DFT results

Calculations on CuFeNi<sub>4</sub> (space group Pmmm) with r2SCAN yield a net magnetic moment μ of 0.88 μB per atom.

With r2SCAN, we obtain for Sc<sub>3</sub>CoAg<sub>2</sub> (space group Cmmm) a longest Sc–neighbour distance in the first coordination sphere of 3.631 Å.

Calculations on LaSeO (space group Cmce) with HSE06 yield a calculated lowest direct band-gap energy E<sub>dir</sub> of 2.311 eV and a median optical excitation energy of 6.564 eV.

With PBEsol, we obtain for Zn4ScAlO7 (space group P63/mmc) an electron effective mass m* of 0.28 m_e.

Calculations on Sr<sub>3</sub>Ag<sub>2</sub>Zn<sub>2</sub>P<sub>4</sub> (space group P-3m1) (-2.4% biaxial strain in the (10-10) plane) with vdW-DF-cx yield a calculated band gap of 0.00 eV.

Calculations on Gd<sub>2</sub>Zn<sub>2</sub>Cu (space group C2/m) with HISS yield a calculated band gap of 0.00 eV.

With vdW-DF3-opt2, we obtain for Zr2MnZn (space group P4/mmm) (at 7.5 GPa) a density of states within about 0.2 eV of the Fermi energy of 0.745 states/eV per atom and a mean magnitude of the group velocity on the Fermi surface of 3.583 10⁵ m/s.

With HSE06, we obtain for InAlPAs (space group R3m) a calculated lowest direct band-gap energy E<sub>dir</sub> of 1.406 eV.

With r2SCAN, we obtain for hexagonal FeGe (space group P6/mmm) a V/N of 14.8 Å^3/atom. In experiments on FeGe (P213), the volume is 12.89 Å³/atom (diffraction).

With PET-MAD-S 1.6 (machine-learned potential), we obtain for Sr<sub>3</sub>Mg<sub>2</sub>Ag<sub>2</sub>Bi<sub>4</sub> (space group P-3m1) a lowest ω<sub>opt</sub>(Γ) (< 0 if imaginary) of 21.95 cm⁻¹.

With BEEF-vdW, we obtain for CoTiRhSe<sub>4</sub> (space group Cm) a net magnetic moment μ of 0.28 μB per atom.

Calculations on SrGe<sub>2</sub>Te<sub>3</sub> (space group P-3m1) with rVV10+SOC yield a lowest ω<sub>opt</sub>(Γ) (< 0 if imaginary) of -52.45 cm⁻¹.